DFT results

Formula & Symmetry & System & Theory & Calculated band gap [eV] & measured \\
\hline
Mg3La4Sc & P4/mmm & (110) surface, 5.5 Å film & PBEsol & 0.0 & - \\
CdHRb2Sb & P2_1/m & (010) surface, 4.7-Å-thick slab & HISS+SOC & 1.7 & - \\
As2Ge & Pbam & 2D sheet, 1-layer & r2SCAN+D3(BJ) & 1.5 & bulk As2Ge (Pbam): band gap = 1.06 eV \\
La4P4S3Se & Pmn2_1 & - & PBE0 & 1.4 & - \\
NaGaSi & P63/mmc & - & r2SCAN+D3(BJ) & 0.4 & - \\
ScCoNiGe2 & I-4m2 & - & r2SCAN & 0.0 & - \\
Ag5Zr & P4/mmm & (110) surface, 4.1-Å-thick slab & PBEsol & 0.0 & - \\
CoRuSc4 & I422 & (100) surface, 6.3-Å-thick slab & HSE06 & 0.0 & - \\